We ran PBEsol on In₄Al₃P₄As₃ in R3m (P = 1 GPa) and found that its cell volume per atom is 24 A^3/atom.

We ran HSE06 on Ag7Zr6F31 in R-3 and found that its cell volume per atom is 13 A^3/atom. In experiments on it, the volume is 12.61 Å³/atom (diffraction).

When Ni3Rh5 in P4/mmm is calculated with PBEsol, the cell volume per atom is 12 A^3/atom.

We ran r2SCAN+D3(BJ) on C₆H₅NO₂ in P-1 (P = 1 GPa) (remark: doubtful: two programs disagree under rVV10) and found that its cell volume per atom is 9 A^3/atom. As measured, C6H5NO2 (P-1) at ambient pressure has a volume of 9.83 Å³/atom (293 K, diffraction).